DFT results

1. chalcopyrite ZnGeAs2 (I-42d): r²SCAN κL along the highest-κ direction at room temperature (r2SCAN, BTE) 20.07 W/m-K
2. YTe5 (Cmcm, No. 63): r2SCAN+D4 enthalpy of formation -0.62 eV/atom
3. BaBi2O6 (P-31m, No. 162), gap: HSE06, wavelength: 589, thickness: 500: r2SCAN with independent particles and HSE06's gap, at 589 nm n at 589 nm (for ħω < direct Eg) 2.04, double refraction at 589 nm (if that is longer than the direct-gap wavelength) 0.073
4. Na2SO4 (Fd-3m): r²SCAN magnetization M 0.00 μB per atom
5. Hf3SnN (Cmcm, No. 63): r²SCAN V/N 17.6 Å³ per atom
6. Sc4Zn3In (R-3m): r²SCAN magnetization M 0.00 μB per atom
7. Cd3Ti2O7 (Cmc21, No. 36): an optimally tuned hybrid (PBE-based, with a spin-orbit correction) calculated energy difference ΔEg between the smallest direct and fundamental band gaps using the optimally tuned (OT) hybrid 0.00 eV
8. Sc3AlN2 (P63/mmc), temperature: 300, mass of: Sc, mass: 178.5: Boltzmann equation in r2SCAN, with Sc's mass set to 178.5 (remark: without scattering by electrons; metallic, and in good metals electrons carry most of the heat; the lattice part leaves out scattering by electrons, so may be too high) κL along b at room temperature (r2SCAN, phonon BTE, modified mass for one element) 8.59 W/m-K, lattice thermal conductivity along the c axis at room temperature (BTE, r2SCAN, one element's mass modified) 4.17 W/m-K
9. Au2SiF8 (P-1): HSE06 calculated band gap Eg 2.90 eV
10. CaCu4As2 (R-3m, No. 166): rev-vdW-DF2 V/N 15.9 Å³ per atom
11. LiIn (Fd-3m, No. 227): r²SCAN V/N 19.9 Å³ per atom; vs expt.: volume = 19.53 Å³/atom (diffraction)
12. orthorhombic CuS: r²SCAN ρ_calc 4.74 g/cm³, energy above the lowest-energy combination of other phases 8 meV per atom, cohesive energy (E_coh) 3.71 eV/atom, electronic density of states at the Fermi level N(EF) 0.28 per eV per atom; vs expt.: CuS (P63/mmc): cohesive energy = 670.2 kJ/mol (298 K); CuS (covellite, P63/mmc): density = 4.8 g/cm³